{"compound": "Y3SiS2", "space_group": "Immm, orthorhombic", "method": "DFT (r2SCAN)", "remark": "metallic, and in good metals electrons carry most of the heat", "Pugh's ratio B/G": 1.45, "longitudinal sound velocity [km/s]": 6.07, "transverse acoustic velocity [km/s]": 3.64, "average acoustic velocity [km/s]": 4.03, "Debye temp. [K]": 424, "lower limit of lattice thermal conductivity [W/m·K]": 0.93}
{"compound": "MnPtCuGa", "space_group": "F-43m", "method": "DFT (r2SCAN)", "remark": "metallic, and in good metals electrons carry most of the heat", "Pugh's ratio B/G": 6.04, "longitudinal sound velocity [km/s]": 4.09, "transverse acoustic velocity [km/s]": 1.51, "average acoustic velocity [km/s]": 1.71, "Debye temp. [K]": 211, "lower limit of lattice thermal conductivity [W/m·K]": 0.68}
{"compound": "Mg2Ga2Se2S3", "space_group": "P-3m1, trigonal", "method": "r2SCAN+rVV10", "Pugh's ratio B/G": 1.73, "longitudinal sound velocity [km/s]": 4.45, "transverse acoustic velocity [km/s]": 2.54, "average acoustic velocity [km/s]": 2.83, "Debye temp. [K]": 303, "lower limit of lattice thermal conductivity [W/m·K]": 0.69}
{"compound": "ZrMn3Rh4", "space_group": "Im-3m, cubic", "method": "DFT (r2SCAN)", "remark": "metallic, and in good metals electrons carry most of the heat", "Pugh's ratio B/G": 2.17, "longitudinal sound velocity [km/s]": 5.58, "transverse acoustic velocity [km/s]": 2.98, "average acoustic velocity [km/s]": 3.33, "Debye temp. [K]": 403, "lower limit of lattice thermal conductivity [W/m·K]": 1.1}
{"compound": "C12H12CuN2O6S", "space_group": "C2/c, monoclinic", "method": "r2SCAN+rVV10", "Pugh's ratio B/G": 2.78, "longitudinal sound velocity [km/s]": 4.05, "transverse acoustic velocity [km/s]": 2.00, "average acoustic velocity [km/s]": 2.24, "Debye temp. [K]": 314, "lower limit of lattice thermal conductivity [W/m·K]": 0.99}
{"compound": "Sc2ZrCu4Si4", "space_group": "Immm, orthorhombic", "method": "DFT (r2SCAN)", "remark": "metallic, and in good metals electrons carry most of the heat", "Pugh's ratio B/G": 1.48, "longitudinal sound velocity [km/s]": 6.87, "transverse acoustic velocity [km/s]": 4.10, "average acoustic velocity [km/s]": 4.54, "Debye temp. [K]": 550, "lower limit of lattice thermal conductivity [W/m·K]": 1.4}
{"compound": "Y4SnBi3", "space_group": "Pm-3m, cubic", "method": "r2SCAN+rVV10", "remark": "metallic, and in good metals electrons carry most of the heat", "Pugh's ratio B/G": 1.97, "longitudinal sound velocity [km/s]": 3.69, "transverse acoustic velocity [km/s]": 2.03, "average acoustic velocity [km/s]": 2.26, "Debye temp. [K]": 215, "lower limit of lattice thermal conductivity [W/m·K]": 0.44}
{"compound": "Sm2Tc2O7", "space_group": "Fd-3m, cubic", "method": "DFT (r2SCAN)", "Pugh's ratio B/G": 2.06, "longitudinal sound velocity [km/s]": 6.75, "transverse acoustic velocity [km/s]": 3.67, "average acoustic velocity [km/s]": 4.09, "Debye temp. [K]": 523, "lower limit of lattice thermal conductivity [W/m·K]": 1.4}
{"compound": "CaZn13", "space_group": "Fm-3c, cubic", "method": "DFT (r2SCAN)", "remark": "metallic, and in good metals electrons carry most of the heat", "Pugh's ratio B/G": 1.64, "longitudinal sound velocity [km/s]": 4.82, "transverse acoustic velocity [km/s]": 2.80, "average acoustic velocity [km/s]": 3.10, "Debye temp. [K]": 370, "lower limit of lattice thermal conductivity [W/m·K]": 0.93}
{"compound": "YScCuGa", "space_group": "F-43m", "method": "DFT (r2SCAN)", "remark": "metallic, and in good metals electrons carry most of the heat", "Pugh's ratio B/G": 2.03, "longitudinal sound velocity [km/s]": 4.93, "transverse acoustic velocity [km/s]": 2.69, "average acoustic velocity [km/s]": 3.00, "Debye temp. [K]": 329, "lower limit of lattice thermal conductivity [W/m·K]": 0.78}
{"compound": "Ba5SrMg6", "space_group": "Immm, orthorhombic", "method": "DFT (r2SCAN)", "remark": "metallic, and in good metals electrons carry most of the heat", "Pugh's ratio B/G": 1.54, "longitudinal sound velocity [km/s]": 3.22, "transverse acoustic velocity [km/s]": 1.90, "average acoustic velocity [km/s]": 2.10, "Debye temp. [K]": 182, "lower limit of lattice thermal conductivity [W/m·K]": 0.33}
{"compound": "Sr3Cu2Sb4", "space_group": "C2/m", "method": "r2SCAN+rVV10", "remark": "metallic, and in good metals electrons carry most of the heat", "Pugh's ratio B/G": 2.18, "longitudinal sound velocity [km/s]": 3.52, "transverse acoustic velocity [km/s]": 1.88, "average acoustic velocity [km/s]": 2.10, "Debye temp. [K]": 205, "lower limit of lattice thermal conductivity [W/m·K]": 0.44}
{"compound": "Ca3ZnIn2", "space_group": "Cmmm, orthorhombic", "method": "DFT (r2SCAN)", "remark": "metallic, and in good metals electrons carry most of the heat", "Pugh's ratio B/G": 1.88, "longitudinal sound velocity [km/s]": 3.87, "transverse acoustic velocity [km/s]": 2.16, "average acoustic velocity [km/s]": 2.41, "Debye temp. [K]": 239, "lower limit of lattice thermal conductivity [W/m·K]": 0.51}
{"compound": "YPd5Ag2", "space_group": "I4/mmm, tetragonal", "method": "DFT (r2SCAN)", "remark": "metallic, and in good metals electrons carry most of the heat", "Pugh's ratio B/G": 2.96, "longitudinal sound velocity [km/s]": 4.35, "transverse acoustic velocity [km/s]": 2.10, "average acoustic velocity [km/s]": 2.36, "Debye temp. [K]": 275, "lower limit of lattice thermal conductivity [W/m·K]": 0.73}
{"compound": "LaSbO2Se", "space_group": "Cmcm, orthorhombic", "method": "DFT (r2SCAN)", "Pugh's ratio B/G": 1.74, "longitudinal sound velocity [km/s]": 4.77, "transverse acoustic velocity [km/s]": 2.72, "average acoustic velocity [km/s]": 3.02, "Debye temp. [K]": 341, "lower limit of lattice thermal conductivity [W/m·K]": 0.81}
{"compound": "Co(C4H6N8)(N3)2", "space_group": "P-1, triclinic", "method": "r2SCAN+rVV10", "Pugh's ratio B/G": 1.94, "longitudinal sound velocity [km/s]": 4.78, "transverse acoustic velocity [km/s]": 2.64, "average acoustic velocity [km/s]": 2.94, "Debye temp. [K]": 408, "lower limit of lattice thermal conductivity [W/m·K]": 1.2}
{"compound": "C6H18B10O2", "space_group": "P-1, triclinic", "method": "r2SCAN+rVV10", "Pugh's ratio B/G": 1.64, "longitudinal sound velocity [km/s]": 4.04, "transverse acoustic velocity [km/s]": 2.34, "average acoustic velocity [km/s]": 2.60, "Debye temp. [K]": 380, "lower limit of lattice thermal conductivity [W/m·K]": 1.2}
{"compound": "La2PtZnIn", "space_group": "P21/m, monoclinic", "method": "DFT (r2SCAN)", "remark": "metallic, and in good metals electrons carry most of the heat", "Pugh's ratio B/G": 2.23, "longitudinal sound velocity [km/s]": 3.35, "transverse acoustic velocity [km/s]": 1.77, "average acoustic velocity [km/s]": 1.98, "Debye temp. [K]": 199, "lower limit of lattice thermal conductivity [W/m·K]": 0.44}
{"compound": "Y2IrGa8", "space_group": "P4/mmm", "method": "DFT (r2SCAN)", "remark": "metallic, and in good metals electrons carry most of the heat", "Pugh's ratio B/G": 1.84, "longitudinal sound velocity [km/s]": 4.48, "transverse acoustic velocity [km/s]": 2.51, "average acoustic velocity [km/s]": 2.80, "Debye temp. [K]": 315, "lower limit of lattice thermal conductivity [W/m·K]": 0.76}
{"compound": "Ti3TaMn", "space_group": "C2/m, monoclinic", "method": "DFT (r2SCAN)", "remark": "metallic, and in good metals electrons carry most of the heat", "Pugh's ratio B/G": 2.77, "longitudinal sound velocity [km/s]": 5.33, "transverse acoustic velocity [km/s]": 2.63, "average acoustic velocity [km/s]": 2.95, "Debye temp. [K]": 351, "lower limit of lattice thermal conductivity [W/m·K]": 0.94}
{"compound": "Cs2B12Cl12", "space_group": "R-3, rhombohedral", "method": "DFT (r2SCAN)", "Pugh's ratio B/G": 2.08, "longitudinal sound velocity [km/s]": 2.23, "transverse acoustic velocity [km/s]": 1.21, "average acoustic velocity [km/s]": 1.35, "Debye temp. [K]": 140, "lower limit of lattice thermal conductivity [W/m·K]": 0.31}
{"compound": "Na2CoS2", "space_group": "Ibam, orthorhombic", "method": "DFT (r2SCAN)", "Pugh's ratio B/G": 2.29, "longitudinal sound velocity [km/s]": 4.61, "transverse acoustic velocity [km/s]": 2.42, "average acoustic velocity [km/s]": 2.71, "Debye temp. [K]": 296, "lower limit of lattice thermal conductivity [W/m·K]": 0.71}
{"compound": "BaZnGa2Ge", "space_group": "Imm2, orthorhombic", "method": "DFT (r2SCAN)", "remark": "metallic, and in good metals electrons carry most of the heat", "Pugh's ratio B/G": 1.53, "longitudinal sound velocity [km/s]": 4.09, "transverse acoustic velocity [km/s]": 2.42, "average acoustic velocity [km/s]": 2.68, "Debye temp. [K]": 285, "lower limit of lattice thermal conductivity [W/m·K]": 0.63}
{"compound": "AgF2", "space_group": "Pbcn, orthorhombic", "method": "r2SCAN+rVV10", "Pugh's ratio B/G": 2.10, "longitudinal sound velocity [km/s]": 3.34, "transverse acoustic velocity [km/s]": 1.80, "average acoustic velocity [km/s]": 2.01, "Debye temp. [K]": 255, "lower limit of lattice thermal conductivity [W/m·K]": 0.70}
{"compound": "OsSi2", "space_group": "C2/m, monoclinic", "method": "DFT (r2SCAN)", "remark": "metallic, and in good metals electrons carry most of the heat", "Pugh's ratio B/G": 1.48, "longitudinal sound velocity [km/s]": 6.57, "transverse acoustic velocity [km/s]": 3.92, "average acoustic velocity [km/s]": 4.34, "Debye temp. [K]": 534, "lower limit of lattice thermal conductivity [W/m·K]": 1.4}
{"compound": "Y3AgAu2In3", "space_group": "P-62m, hexagonal", "method": "DFT (r2SCAN)", "remark": "metallic, and in good metals electrons carry most of the heat", "Pugh's ratio B/G": 2.33, "longitudinal sound velocity [km/s]": 3.92, "transverse acoustic velocity [km/s]": 2.05, "average acoustic velocity [km/s]": 2.29, "Debye temp. [K]": 240, "lower limit of lattice thermal conductivity [W/m·K]": 0.55}
{"compound": "Cs3NiF7", "space_group": "P4/mbm", "method": "r2SCAN+U", "Pugh's ratio B/G": 2.42, "longitudinal sound velocity [km/s]": 3.01, "transverse acoustic velocity [km/s]": 1.56, "average acoustic velocity [km/s]": 1.74, "Debye temp. [K]": 193, "lower limit of lattice thermal conductivity [W/m·K]": 0.47}
{"compound": "C40 CrSi2", "space_group": "P6222", "lab value": "Debye temperature 793 K (single crystal, from elastic constants, from the single-crystal elastic constants of Nakamura)", "method": "DFT (r2SCAN)", "Pugh's ratio B/G": 1.23, "longitudinal sound velocity [km/s]": 9.34, "transverse acoustic velocity [km/s]": 5.84, "average acoustic velocity [km/s]": 6.43, "Debye temp. [K]": 847, "lower limit of lattice thermal conductivity [W/m·K]": 2.3}
{"compound": "Zr4Ru5Al", "space_group": "P4/mmm, tetragonal", "method": "DFT (r2SCAN)", "remark": "metallic, and in good metals electrons carry most of the heat", "Pugh's ratio B/G": 2.11, "longitudinal sound velocity [km/s]": 5.95, "transverse acoustic velocity [km/s]": 3.21, "average acoustic velocity [km/s]": 3.58, "Debye temp. [K]": 418, "lower limit of lattice thermal conductivity [W/m·K]": 1.1}
{"compound": "Cs3Fe2Br9", "space_group": "P63/mmc", "method": "r2SCAN+U+rVV10", "Pugh's ratio B/G": 1.79, "longitudinal sound velocity [km/s]": 2.49, "transverse acoustic velocity [km/s]": 1.41, "average acoustic velocity [km/s]": 1.57, "Debye temp. [K]": 146, "lower limit of lattice thermal conductivity [W/m·K]": 0.29}
{"compound": "SrPt2Zn3", "space_group": "P6/mmm", "method": "DFT (r2SCAN)", "remark": "metallic, and in good metals electrons carry most of the heat", "Pugh's ratio B/G": 2.96, "longitudinal sound velocity [km/s]": 3.89, "transverse acoustic velocity [km/s]": 1.88, "average acoustic velocity [km/s]": 2.11, "Debye temp. [K]": 238, "lower limit of lattice thermal conductivity [W/m·K]": 0.61}
{"compound": "Sr3Rh4Si4", "space_group": "I-43m, cubic", "method": "DFT (r2SCAN)", "remark": "metallic, and in good metals electrons carry most of the heat", "Pugh's ratio B/G": 2.15, "longitudinal sound velocity [km/s]": 5.44, "transverse acoustic velocity [km/s]": 2.91, "average acoustic velocity [km/s]": 3.25, "Debye temp. [K]": 359, "lower limit of lattice thermal conductivity [W/m·K]": 0.86}